Calculated properties

Ni₂LaMgP₂ (P-3m1, trigonal), -1% isotropic strain within the (11-20) plane; MACE-MPA-0 (machine-learned potential) (remark: without LO-TO splitting); ω_max(Γ): 306 1/cm
NdTeSe₂O (P4/nmm, tetragonal); SevenNet-l3i5 (machine-learned potential) (remark: without LO-TO splitting); ω_max(Γ): 427 1/cm
Hg2STe (P-4m2), +3% biaxial strain in the (001) plane; r²SCAN (remark: without LO-TO splitting); ω_max(Γ): 198 1/cm
Sr2Cu2HgO2Se2 (I4/mmm); MACE-MPA-0 (machine-learned potential) (remark: without LO-TO splitting); ω_max(Γ): 566 1/cm
InCuNiHf (F-43m, cubic); BLYP (remark: without LO-TO splitting); ω_max(Γ): 161 1/cm
YLaMg₄ (F-43m, cubic), -4.5% isotropic strain within the (110) plane; PET-MAD-S 1.6 (machine-learned potential) (remark: without LO-TO splitting); ω_max(Γ): 353 1/cm
Mo₆NbTa (Amm2, orthorhombic); PET-OMAD-S (machine-learned potential) (remark: without LO-TO splitting); ω_max(Γ): 257 1/cm
SnCdPbS₃ (P3m1, trigonal), -1.5% isotropic strain within the (0001) plane; HSE (remark: without LO-TO splitting); ω_max(Γ): 257 1/cm
PbLi₃ (Fm-3m, cubic), at p = 3 GPa; LDA (remark: without LO-TO splitting); ω_max(Γ): 391 1/cm
vanadium disulfide (R3m, rhombohedral), uniaxial strain ∥ [1-100]: -1.2%; rVV10 (remark: without LO-TO splitting); ω_max(Γ): 396 1/cm [experimental value: unstrained VS2 (P-3m1): highest zone-centre phonon 390 cm⁻¹ (powder, 5 K, far-infrared absorption in a CsI pellet)]
ZnZrSc₂N (P4/mmm, tetragonal); GGA-PBEsol (remark: without LO-TO splitting); ω_max(Γ): 569 1/cm
Ba₄PI₄Br (C2/m, monoclinic), +0.8% isotropic strain within the (100) plane; r²SCAN (remark: without LO-TO splitting); ω_max(Γ): 200 1/cm
lanthanum oxyfluoride (F-43m, cubic); optB88-vdW (remark: without LO-TO splitting); ω_max(Γ): 358 1/cm
SnGe₆Si (P3m1, trigonal); optB88-vdW (remark: without LO-TO splitting); ω_max(Γ): 340 1/cm
ZnCdSi₂As₄ (I-4, tetragonal), -1% isotropic strain within the (100) plane; HSE (remark: without LO-TO splitting); ω_max(Γ): 406 1/cm
MoHfGe (Pnma, orthorhombic); r²SCAN (remark: without LO-TO splitting); ω_max(Γ): 309 1/cm
AuZn3 (Pm-3m); GGA-PBEsol (remark: without LO-TO splitting); ω_max(Γ): 180 1/cm
PbGe (Pmm2, orthorhombic); r²SCAN (remark: without LO-TO splitting); ω_max(Γ): 216 1/cm
InZnSr₄ (P4/mmm, tetragonal), uniaxial strain ∥ [001]: +1.2%; SevenNet-0 (machine-learned potential) (remark: without LO-TO splitting); ω_max(Γ): 86 1/cm
InPd₂Au₃ (P-6m2, hexagonal); PET-OMat-S (machine-learned potential) (remark: without LO-TO splitting); ω_max(Γ): 199 1/cm
dinickel boride (C2/m, monoclinic); SevenNet-0 (machine-learned potential) (remark: without LO-TO splitting); ω_max(Γ): 606 1/cm
InAgLi₂Cl₆ (R3, rhombohedral); r²SCAN (remark: without LO-TO splitting); ω_max(Γ): 279 1/cm
GaInB₂As₄ (Amm2, orthorhombic); PET-MAD-S 1.6 (machine-learned potential) (remark: without LO-TO splitting); ω_max(Γ): 602 1/cm
InHfSc₂C (P4/mmm, tetragonal), +1.5% uniaxial deformation along [110], cell otherwise fixed; HSE (remark: without LO-TO splitting); ω_max(Γ): 548 1/cm